DFT results

With r2SCAN, we obtain for Fe_Ir (site 1 of 3) in La2Ir4RhGe3 (C222) (substitution level 1/12) a density of states within about 0.4 eV of the Fermi level of 0.571 states/eV per atom. Calculations on neutral Vac_Sc (next to 2 C and 1 N) in Sc4CN (C2/m) (36 atoms per supercell) with HSE06 yield a density of states within about 0.4 eV of the Fermi level of 0.384 states/eV per atom. With r2SCAN+SOC, we obtain for TiNi3Si8 (C2/m) a density of states within about 0.4 eV of the Fermi level of 0.359 states/eV per atom. Calculations on neutral Vac_W in B2 WMo (32 atoms per supercell) with PBEsol+SOC yield a density of states within about 0.4 eV of the Fermi level of 0.550 states/eV per atom. With rVV10, we obtain for Fe3Ge (Fm-3m) a density of states within about 0.4 eV of the Fermi level of 0.935 states/eV per atom, a spin polarisation near the Fermi level of -6.08 % and a largest spin moment on one atom of 2.514 μB. When Fe3Ge (Pm-3m) is measured, the ordered moment is 2.2 μB (for Fe, magnetization and Mossbauer spectroscopy). Calculations on Mg6Ag5Sn (C2/m) with r2SCAN yield a density of states within about 0.4 eV of the Fermi level of 0.267 states/eV per atom. Calculations on Ca2IrPd3Ga4 (C222) with HSEsol yield a density of states within about 0.4 eV of the Fermi level of 0.330 states/eV per atom. Calculations on Bi substituting for Nb in NbRh (P4/mmm) (1 in 16) with r2SCAN yield a density of states within about 0.4 eV of the Fermi level of 0.770 states/eV per atom.